DFT results

We ran LDA on monoclinic CrMnP2S6 [C2, no. 5] (+1% biaxial strain in the (001) plane) and found that its magnetic moment is 0.70 μ_B/atom.

When LaBi2FeO6 [R3] is calculated with r²SCAN, the magnetic moment is 0.50 μ_B/atom.

When half-Heusler MnPdSb [F-43m, no. 216] (spins ferromagnetic) is calculated with GGA-PBEsol, the magnetic moment is 1.37 μ_B/atom. In the lab, MnPdSb (C1b, F-43m) shows a saturation moment per atom of 1.32 μB.

We ran PW91 on double perovskite Ba2LiOsO6 (+1.5% biaxial strain in the (111) plane) (remark: doubtful: the smearing may have much effect on the result) and found that its magnetic moment is 0.02 μ_B/atom.

We ran GGA-PBEsol on cubic LaFeAl2O6 [Fm-3m, no. 225] (remark: not the ground state) and found that its magnetic moment is 0.50 μ_B/atom.

When trigonal PtNi5 [P-3m1, no. 164] is calculated with revPBE, the magnetic moment is 0.57 μ_B/atom.

We ran r²SCAN on tetragonal LaMnRuSi2 [I-4m2, no. 119] (+3% uniaxial strain along [100], other dimensions held) and found that its magnetic moment is 0.53 μ_B/atom.

We ran GGA-PBE on rhombohedral Fe6TeSe5 [R32, no. 155] and found that its magnetic moment is 0.00 μ_B/atom.

We ran GGA-PBEsol on cubic KMnH3 [Pm-3m, no. 221] and found that its magnetic moment is 0.00 μ_B/atom.

When tetragonal BaCaRu2O6 [P4/mmm, no. 123] (on the lattice of BaPbRu2O6) is calculated with GGA-PBE, the magnetic moment is 0.35 μ_B/atom.

When orthorhombic KTiOSe [Pmm2, no. 25] (+1.5% biaxial strain in the (100) plane, other dimensions held) is calculated with GGA-PBE, the magnetic moment is 0.25 μ_B/atom.

When FeIrMn2 [Fm-3m] (+0.5% uniaxial strain along [001]) is calculated with MS2, the magnetic moment is 1.76 μ_B/atom.

We ran r²SCAN on VHfZrNbO8 [I-4] (at 6 GPa) and found that its magnetic moment is 0.17 μ_B/atom.

We ran PBE+U on hexagonal Sr3MnSb2O9 [P63/mmc, no. 194] and found that its magnetic moment is 0.33 μ_B/atom.

When Ni3Fe [I4/mmm] is calculated with GGA-PBEsol, the magnetic moment is 1.12 μ_B/atom. In the lab, Ni3Fe (Pm-3m) shows a saturation moment per atom of 1.183 μB (magnetic induction).

We ran GGA-PBE on monoclinic ordered MnSe0.5Te0.5 [P2/m, no. 10] (+3% uniaxial strain along [001], other dimensions held) and found that its magnetic moment is 0.00 μ_B/atom.

We ran GGA-PBEsol on orthorhombic perovskite SrRuO3 and found that its magnetic moment is 0.38 μ_B/atom. Experiment gives it a saturation moment per atom of 0.32 μB (orthorhombic perovskite, single crystal, magnetization).

When Na2PdMnF7 [Imma] is calculated with PBE+U, the magnetic moment is 0.35 μ_B/atom.

When CdCl2-type CoCl2 is calculated with PBE+U, the magnetic moment is 1.00 μ_B/atom.

We ran GGA-PBE on orthorhombic HfCrN [Cmmm, no. 65] (+3.38% shear strain between [100] and [001]) and found that its magnetic moment is 0.23 μ_B/atom.

We ran r²SCAN on RbMnTe2 [I-4m2] (+3% biaxial strain in the (001) plane) and found that its magnetic moment is 1.00 μ_B/atom.

We ran revPBE on orthorhombic TaMoO4 [Cmmm, no. 65] (remark: doubtful: the cell isn't fully relaxed) and found that its magnetic moment is 0.26 μ_B/atom.

We ran r²SCAN on cubic La2CoSnO6 [Fm-3m, no. 225] (at 2.5 GPa) and found that its magnetic moment is 0.30 μ_B/atom.

We ran r²SCAN on Ni3SiO5 [P4/nmm] and found that its magnetic moment is 0.00 μ_B/atom.